[DFT (LDA)] Al2SSe2 [Imm2]: atomic volume = 22.7 Å³ per atom
[DFT-r2SCAN] t-hafnium oxide, at 2.5 GPa: atomic volume = 10.8 Å³ per atom [expt.: HfO2 (P21/c) at ambient pressure: volume 11.53 Å³/atom (diffraction)]
[PBEsol+D3] Mg3SSe2 [Immm]: atomic volume = 19.3 Å³ per atom
[DFT-r2SCAN] BaRaSe2 [P4/mmm], 1 + 1 superlattice: atomic volume = 38.5 Å³ per atom
[OFR2] RbK2Cu3AsP [R3m]: atomic volume = 23.6 Å³ per atom
[optPBE-vdW] chalcopyrite silver aluminum selenide: atomic volume = 25.6 Å³ per atom [expt.: volume 23.83 Å³/atom (diffraction)]
[HSEsol] Pd3Pt5In4 [P-1]: atomic volume = 16.1 Å³ per atom
[SevenNet-0 (machine-learned potential)] K2Cd2OSe2 [C2/m], -3% biaxial strain in the (010) plane: atomic volume = 25.7 Å³ per atom